Computed values

aluminum nitride (AlN) (space group Pbam) was studied in r²SCAN, where its bulk modulus equals 203 GPa. Experiment gives AlN (wurtzite, P63mc) a bulk modulus of 207.9 GPa.
GaAlSi2Se2 (space group R-3m) was studied in r2SCAN+rVV10, where its bulk modulus equals 40 GPa.
Within r2SCAN+rVV10, Ni3CrO4(SO4)2 (space group P-1) is found to have a bulk modulus of 97 GPa.
TaW7 (space group Im-3m) was studied in r2SCAN+rVV10, where its bulk modulus equals 312 GPa.